Computed values

Experimentally, V5O9 (P-1) has a = 5.47 Å (four-circle X-ray diffraction, on the paper's own axes). Calculations on Magnéli phase V5O9 with vdW-DF2 yield a lattice parameter along the a axis of 5.603 Å, a b-axis length of 7.141 Å, a c-axis length of 8.550 Å, a lattice angle α of 69.55 °, a unit cell parameter beta of 75.14 ° and an interaxial angle gamma of 70.96 °.
When Hg3AsS4Br (P63mc) is measured, a = 7.43, c = 9.364 Å (hexagonal). Calculations on Hg3AsS4Br in P6_3mc with r²SCAN+rVV10 yield a lattice parameter along the a axis of 7.476 Å and a c-axis length of 9.281 Å.
Calculations on Ba3Sr2Ti5O15 in C2/m with SCAN yield a lattice parameter along the a axis of 16.762 Å, a b-axis length of 5.593 Å, a c-axis length of 6.848 Å and a unit cell parameter beta of 105.80 °.
Measurements on Bi2O2(SeO3) (Aem2) find a = 11.425, b = 16.244, c = 5.487 Å (293 K, diffraction, on the paper's own axes). With DFT (PBEsol), we obtain for alpha-Bi2O2(SeO3) a lattice parameter along the a axis of 11.327 Å, a b-axis length of 16.356 Å and a c-axis length of 5.491 Å.
Calculations on Hg7InS6Cl5 in P-1 with r²SCAN0 yield a lattice parameter along the a axis of 7.469 Å, a b-axis length of 10.660 Å, a c-axis length of 13.899 Å, a lattice angle α of 109.69 °, a unit cell parameter beta of 105.81 ° and an interaxial angle gamma of 93.11 °.
As measured, GaAsO4 (P3121) has a = 5 Å (low quartz type). With revTPSS, we obtain for α-quartz-type GaAsO4 in P3_121 a lattice parameter along the a axis of 5.063 Å and a c-axis length of 11.580 Å.
When FeAl (Pm-3m) is measured, a = 2.908 Å (CsCl type, powder diffraction). With BLYP, we obtain for CsCl-type FeAl a lattice parameter along the a axis of 2.899 Å.
Experimentally, LiInTe2 (I-42d) has a = 6.398, c = 12.46 Å. Calculations on chalcopyrite LiInTe2 with optB88-vdW yield a lattice parameter along the a axis of 6.501 Å and a c-axis length of 12.785 Å.